Computed values

With HSEsol, we obtain for Tl3Zn3Ag2 in R32 a calculated bandgap energy of 0.00 eV.
Calculations on Au2HgSiSeTe3 in P1 with vdW-DF-cx yield a calculated bandgap energy of 0.22 eV.
With r²SCAN+rVV10, we obtain for Cu3Mg3P4 in P-43m a calculated bandgap energy of 0.00 eV.
Measurements on PbTe (rock salt, Fm-3m) find a band gap of 0.32 eV (300 K, earlier experiment). With PBE0, we obtain for lead monotelluride (PbTe) in P63/mmc (NiAs-type starting geometry) a calculated bandgap energy of 0.98 eV.
Calculations on C14H16Cl2N2O6 in P-1 (under 4 GPa) with HSE06+D3(BJ) yield a calculated bandgap energy of 2.36 eV.
Experimentally, SnNi2Zr (Fm-3m) has a band gap of 0 eV (Heusler, a metal, no gap). With GGA-PBEsol, we obtain for SnNi2Zr in Fm-3m a calculated bandgap energy of 0.00 eV.
Calculations on NaAlSe2 in I-42d with evGW@r²SCAN yield a calculated bandgap energy of 4.79 eV.
Calculations on Au2SrBaS2F2 in P4mm with DD-r²SCANH yield a calculated bandgap energy of 1.61 eV.
With MN15-L, we obtain for HfZrMoS6 in P-31m a calculated bandgap energy of 0.00 eV.
With sX-LDA, we obtain for LuCuO3 in Pbcm a calculated bandgap energy of 2.54 eV.
Calculations on W2BiNaSe8 in C2/m with HSE yield a calculated bandgap energy of 0.38 eV.
Calculations on C5H9NO6S in P-1 (+1.5% uniaxial deformation along [001]) with HSE06+D3 yield a calculated bandgap energy of 4.57 eV.
With DD-RSH-CAM+SOC, we obtain for C8H6Br4 in P-1 (under 4 GPa) a calculated bandgap energy of 4.89 eV.
Calculations on Ga3Co4Ge in R3 with r²SCAN yield a calculated bandgap energy of 0.00 eV.
With GLLB-SC, we obtain for C7H10O5 in P21 (under 6 GPa) a calculated bandgap energy of 6.82 eV.
Calculations on Zn2SbTi3O8 in R-3m with GGA-PBEsol yield a calculated bandgap energy of 0.00 eV.
With DD-r²SCANH, we obtain for Ga4B3P7 in R3 (keeping the Ga4B3As7 lattice) a calculated bandgap energy of 2.11 eV.
With HSE, we obtain for MgSr4Se5 in I4/mmm (keeping the Sr4MgS5 lattice) a calculated bandgap energy of 2.58 eV.
With PBEsol+DMFT, we obtain for Ta2MoSi2C5 in P3m1 a calculated bandgap energy of 0.00 eV.
With HSE03, we obtain for Mo3IrPtAl3 in P3 (P3 order with 58% unlike pairs) a calculated bandgap energy of 0.00 eV.
With HSE06+D3(BJ), we obtain for C14N2H6TeSe in P1 (remark: doubtful: the cell isn't fully relaxed) a calculated bandgap energy of 2.25 eV.
Calculations on Pd2NiSi4 in C2/m (+1.6% uniaxial strain along [100]) with GGA-PBEsol (remark: doubtful: it relaxed to a cell whose proportions differ from the given one's by over 8%) yield a calculated bandgap energy of 0.00 eV.
With vdW-DF3-opt2, we obtain for K5H4F in R-3m a calculated bandgap energy of 3.36 eV.
With vdW-DF3-opt2, we obtain for YNaK2Cl6 in R-3 (+1.5% biaxial strain parallel to (0001)) a calculated bandgap energy of 5.02 eV.